According to DFT (PBE), a neutral Se-on-S antisite (site 1 of 3) in a sheet of HfSSe (27-atom cell) has an E_vac − E_CBM of 5.08 eV.
According to HSEsol, the (100) surface plane of Pb2SnS3 in Immm, #71 (8.3 Å slab) has an E_vac − E_CBM of 3.38 eV.
At the r2SCAN meta-GGA level, the (11-20) surface of InGaPAs in P3m1 (8.1 Å film) shows an E_vac − E_CBM of 3.72 eV.
At the DFT (PBEsol) level, the (10-11) surface plane of α-gallium(III) oxide (8.3 Å slab) shows an E_vac − E_CBM of 5.42 eV. Experimentally, Ga2O3 (C2/m) has an electron affinity of 4 eV.
According to r2SCAN meta-GGA, the (001) surface plane of AlN (aluminum nitride) in Fm-3m, #225 (10.1 Å slab) has an E_vac − E_CBM of 1.06 eV. In the lab, AlN (P63mc) shows an electron affinity of 1.9 eV.
At the DFT (PBEsol) level, the (10-10) surface of wurtzite SiGe in P63mc (16.9 Å film, hydrogen-capped) shows an E_vac − E_CBM of 3.72 eV.
According to DFT-LDA, the (010) surface plane of Al3Ga2P5 in Cm, #8 (7.7 Å slab) has an E_vac − E_CBM of 4.50 eV.
At the HSE06@PBE level, a two-dimensional structure of Al2PCl in Pmn2_1, #31 (2-layer stack) shows an E_vac − E_CBM of 5.15 eV.
At the MS2 level, the (0001) surface of trigonal Te in P3121 (11.9 Å film) shows an E_vac − E_CBM of 5.40 eV. In experiments on Te (P3121), the electron affinity is 4.6 eV.
At the r2SCAN meta-GGA level, a two-dimensional structure of Pb4Te3Se shows an E_vac − E_CBM of 3.36 eV.
According to HSE06@PBE, the (110) surface plane of Al2YN3 in Cmc2_1, #36 (15.0 Å slab) has an E_vac − E_CBM of 1.40 eV.
At the r2SCAN meta-GGA level, the (11-20) surface plane of Zn4SSe3 in R3m, #160 (3.9 Å slab) shows an E_vac − E_CBM of 3.06 eV.
According to DFT (PBE), the (001) surface of rock-salt ScN in Fm-3m (9.0 Å film) has an E_vac − E_CBM of 3.43 eV.
According to r2SCAN+rVV10, the (11-20) surface plane of Al2CO (aluminum monoxycarbide) in P-6m2, #187 (3.5 Å slab) has an E_vac − E_CBM of 3.20 eV.
At the HSE06@PBE level, the (010) surface plane of orthorhombic zinc silicon nitride in Pna2_1, #33 (15.8 Å slab) shows an E_vac − E_CBM of 3.17 eV.
At the DFT (PBEsol) level, a two-dimensional structure of BiSbSe2Te in R3m, #160 (2-layer stack) (remark: doubtful) shows an E_vac − E_CBM of 4.67 eV.
According to HSE06 hybrid DFT, the (110) surface plane of PbTe (lead telluride) in Fm-3m, #225 (4.5 Å slab) has an E_vac − E_CBM of 3.32 eV. As measured, PbTe (Fm-3m) has an electron affinity of 4.6 eV (photoemission).
At the DFT (PBEsol) level, a two-dimensional structure of Sn4S3O shows an E_vac − E_CBM of 3.45 eV.
At the DFT-LDA level, the (010) surface plane of TiHfSe4 in P2_1/m, #11 (7.7 Å slab) shows an E_vac − E_CBM of 5.43 eV.
At the DFT (PBEsol) level, the (010) surface plane of polar orthorhombic zirconium dioxide (15.2 Å slab) shows an E_vac − E_CBM of 3.67 eV. In the lab, ZrO2 (phase not stated) shows an electron affinity of 2.07 eV.
At the PBE+D3(BJ) level, the (11-20) surface plane of CuPt-ordered AlGaAs2 (10.0 Å slab) shows an E_vac − E_CBM of 4.37 eV.
According to r2SCAN meta-GGA, the (010) surface plane of GeSi2N4 in P2_1/m, #11 (7.4 Å slab) has an E_vac − E_CBM of 4.72 eV.
At the rVV10 level, a two-dimensional structure of SnGeS2 in Pmc2_1, #26 (1-layer) (remark: doubtful) shows an E_vac − E_CBM of 3.25 eV.
At the DFT (PBE) level, the (10-10) surface plane of 2H-silicon carbide in P6_3mc, #186 (21.4 Å layer with hydrogen surface passivation) shows an E_vac − E_CBM of 2.46 eV.
At the DFT (PBE) level, the (11-20) surface of In5P3AsSb in R3m (6.5 Å film) shows an E_vac − E_CBM of 4.41 eV.
At the DFT-LDA level, the (110) surface plane of LiAlH4 (lithium aluminium hydride) in P-43m, #215 (11.3 Å slab) shows an E_vac − E_CBM of 3.63 eV.
According to DFT (PBEsol), the (110) surface plane of zincblende aluminum arsenide in F-43m, #216 (18.1 Å slab) has an E_vac − E_CBM of 4.51 eV. In the lab, AlAs (zincblende, F-43m) shows an electron affinity of 3.5 eV (298 K).
At the PW91 level, the (110) surface plane of LiBO2 (lithium metaborate) in I-42d, #122 (7.4 Å slab) shows an E_vac − E_CBM of 1.13 eV.
According to HSE06 hybrid DFT, the (100) surface plane of Ga3AsSb2 in I-4m2, #119 (4.2 Å slab) has an E_vac − E_CBM of 3.75 eV.
According to DFT (PBE), the (010) surface plane of BiSb3S2Te4 in Cm, #8 (4.2 Å slab) has an E_vac − E_CBM of 3.61 eV.
According to LAK, a (001) slab of SrTe (strontium telluride) (thickness of about 13 Å, with substitution of the outermost Sr by Ca) has an E_vac − E_CBM of 2.78 eV.
According to r2SCAN meta-GGA, the (001) surface of rock-salt AgCl in Fm-3m (10.9 Å film) has an E_vac − E_CBM of 4.15 eV. When AgCl (Fm-3m) is measured, the electron affinity is 3 eV.